Computed values

CuN3 (space group I4_1/amd, No. 141), at 2 GPa; HSE06; calculated band gap 1.91 eV [expt.: CuN3 (I41/a) at ambient pressure: band gap = 4.17 eV]
ZrO2 (space group C2/m, No. 12); TPSS; calculated band gap 4.53 eV [expt.: ZrO2 (P21/c): band gap = 5.5 eV]
MnAu5 (space group Pmmn, No. 59), -1.2% biaxial strain in the (100) plane; PBEsol+DMFT; calculated band gap 0.00 eV
S (space group P3221); B3LYP; calculated band gap 3.74 eV [expt.: S (Fddd): band gap = 2.5 eV]
tungsten bronze K2LaNb5O15, -3.6% biaxial strain in the (001) plane; DD-PBE0; calculated band gap 3.46 eV
Fe3CoPdNi (space group P3m1, No. 156); HSE06; calculated band gap 0.00 eV
Pb4ZnS4Se (space group R3m, No. 160); HSE06; calculated band gap 1.00 eV
ordered VNbS2.5Se1.5 (space group Pm, No. 6); HSE06+D3(BJ); calculated band gap 0.00 eV
cubic NaTaO3; DD-r2SCANH; calculated band gap 4.26 eV [expt.: NaTaO3 (orthorhombic, Pnma): band gap = 4.1 eV (direct)]
Mg5Cd (space group Amm2, No. 38); HSEsol; calculated band gap 0.00 eV
Cu5Zn4Tl (space group P4/mmm, No. 123); HSE06; calculated band gap 0.00 eV
HfTiO4 (space group P-421m), +1.6% biaxial strain in the (001) plane, other dimensions held; HSE06; calculated band gap 3.88 eV [expt.: HfTiO4 (orthorhombic, Pbcn): optical gap = 3.42 eV (film, as deposited, indirect allowed transition, XPS Hf:Ti 0.48:0.52, optical absorption)]
Ac2SeH4 (space group R-3m, No. 166); HSE06; calculated band gap 3.58 eV
Mg2TaO3 (space group Immm, No. 71), on the lattice of Mg2VO3; HSE06 (remark: doubtful: a missing or small moment may come from starting with too little spin, or none); calculated band gap 0.00 eV
K3TaSeTe3 (space group R3m), -0.5% uniaxial strain along [0001]; r²SCAN; calculated band gap 1.61 eV
ordered Hf0.5Zr1.5PbAs (space group P-6m2, No. 187); HSE06; calculated band gap 0.00 eV
CuAl6Sb2 (space group P-62m, No. 189); r²SCAN; calculated band gap 0.00 eV
Cs2AgPbBr5Cl (space group I4mm); HSE06; calculated band gap 0.00 eV
TaHf2S3Se3 (space group Cm, No. 8), on the lattice of TaPt2S3Se3; r2SCAN+rVV10; calculated band gap 0.00 eV
Pb2AuCuS2F2 (space group P-4m2, No. 115); PBEsol; calculated band gap 0.87 eV
CrTiSiC3 (space group P3m1), on the lattice of WTiSiC3; LAK (remark: doubtful: the gap is so narrow that the bands may be crossed or inverted); calculated band gap 0.11 eV
Ti2NiSi2 (space group P4/mbm, No. 127); HSE12+SOC; calculated band gap 0.00 eV
1T-PtS2, +2.25% shear strain between [11-20] and [0001]; HSE06+D3; calculated band gap 1.30 eV [expt.: unstrained PtS2 (P-3m1): band gap = 0.7 eV (powder, quoted from Hulliger)]
AlAs (space group Cmcm, No. 63); HSE06; calculated band gap 0.00 eV [expt.: AlAs (F-43m): band gap = 2.17 eV (298 K)]
Cd2Pb2Sb3P (space group C2); WC; calculated band gap 0.00 eV
Hg6Se5Te (space group P-3m1, No. 164); MN12-SX; calculated band gap 0.00 eV
K2ScInO4 (space group P-6m2, No. 187), +1% biaxial strain in the (0001) plane; PBEsol; calculated band gap 2.38 eV
SrGeF (space group R-3m, No. 166), +6.75% shear strain between [1-100] and [11-20]; DSH; calculated band gap 1.02 eV
V4CrMn3 (space group P4/mmm, No. 123); PBEsol; calculated band gap 0.00 eV
Ag3Cu2NiSn2 (space group R3m), at 16 GPa; LDA; calculated band gap 0.00 eV
ordered Cs0.75Na0.25Te (space group Immm, No. 71), -1.6% uniaxial strain along [001]; HSE06; calculated band gap 1.07 eV
Ag2CdSnTe4 (space group I-42m, No. 121), +2% uniaxial strain along [001]; MGGAC; calculated band gap 0.77 eV